Calculated properties

r2SCAN run on Sr2MgAl3 [R-3m] finished: volume per atom = 25.1 Å^3/atom [measured: Sr2MgAl3 (P63/mmc): volume = 29.69 Å³/atom (293 K, diffraction)]
r2SCAN run on GaAg6 [R-3, #148] finished: real part of the dielectric constant at a wavelength of 633 nm = -19, imaginary permittivity ε″ at 633 nm = 5.7
r2SCAN+rVV10 run on Cs2Ce2CdS6 [C2/m] finished: distance to the convex hull = 60 meV per atom, cohesive energy per atom = 4.40 eV/atom, density ρ = 4.12 g/cm^3
r2SCAN run on NbCuO3 [C2/m, #12] finished: Pugh's ratio B/G = 2.08, longitudinal wave velocity = 4.16 km/s, transverse sound velocity = 2.25 km/s, Debye velocity = 2.51 km/s, T_Debye = 312 K, amorphous limit of the lattice thermal conductivity = 0.84 W/mK